First-principles data

DFT-r2SCAN run on PtIr (space group P-6m2, hexagonal) (remark: doubtful) finished: ρ(300 K) = 23.0 micro-ohm cm
DFT-r2SCAN run on fluorite-type Al2Au finished: ρ(300 K) = 5.9 micro-ohm cm; vs experimental value: resistivity = 8 μΩ cm
DFT-PBEsol run on AuLiGe (space group P63/mmc, hexagonal) finished: ρ(300 K) = 20.1 micro-ohm cm
DFT-r2SCAN run on hcp Zn (space group P63/mmc, hexagonal) finished: ρ(300 K) = 5.5 micro-ohm cm; vs experimental value: resistivity = 5.8 μΩ cm (293 K, bulk metal)
DFT-r2SCAN run on NbRh3 (space group Pm-3m) finished: ρ(300 K) = 8.6 micro-ohm cm
DFT-PBEsol run on ZrSi2 (space group Fddd, orthorhombic), on the lattice of TiSi2 finished: ρ(300 K) = 9.6 micro-ohm cm; vs experimental value: unstrained ZrSi2 (phase not stated): resistivity = 35 μΩ cm (single crystal, high-purity bulk)
DFT-r2SCAN run on rock-salt TiN finished: ρ(300 K) = 16.9 micro-ohm cm; vs experimental value: resistivity = 25 μΩ cm (bulk)
DFT-r2SCAN run on CuY (space group Pm-3m) finished: ρ(300 K) = 18.4 micro-ohm cm
DFT-r2SCAN run on ZrVN (space group P4/nmm) finished: ρ(300 K) = 13.6 micro-ohm cm
DFT-r2SCAN run on OsO2 (space group P42/mnm), at 10 GPa finished: ρ(300 K) = 17.3 micro-ohm cm; vs experimental value: OsO2 (P42/mnm) at ambient pressure: resistivity = 15 μΩ cm (295 K)
DFT-PBEsol run on shandite-type Sn2Ni3S2, -0.75% biaxial strain in the (0001) plane finished: ρ(300 K) = 41.3 micro-ohm cm; vs experimental value: unstrained Sn2Ni3S2 (R-3m): resistivity = 40 μΩ cm (polycrystal, 98% dense, 300 K, Linseis LSR3-800)
DFT-r2SCAN run on NiB (space group Cmcm, orthorhombic), at 12 GPa finished: ρ(300 K) = 8.4 micro-ohm cm; vs experimental value: NiB (Cmcm) at ambient pressure: resistivity = 50 μΩ cm (295 K)
DFT-PBEsol run on rock-salt LaS (space group Fm-3m), -1.6% biaxial strain in the (001) plane finished: ρ(300 K) = 13.2 micro-ohm cm; vs experimental value: unstrained LaS (cubic, Fm-3m): resistivity = 25 μΩ cm
DFT-PBEsol run on rutile RuO2, +1.5% uniaxial strain along [110] finished: ρ(300 K) = 48.8 micro-ohm cm; vs experimental value: unstrained RuO2 (rutile, P42/mnm): resistivity = 35.2 μΩ cm (300 K)
DFT-PBEsol run on B2 AuMg (space group Pm-3m, cubic), -2.4% uniaxial strain along [001], other dimensions held finished: ρ(300 K) = 5.1 micro-ohm cm
DFT-PBEsol run on TiScN2 (space group P4/mmm, tetragonal), 1 + 1 superlattice (remark: doubtful) finished: ρ(300 K) = 16.4 micro-ohm cm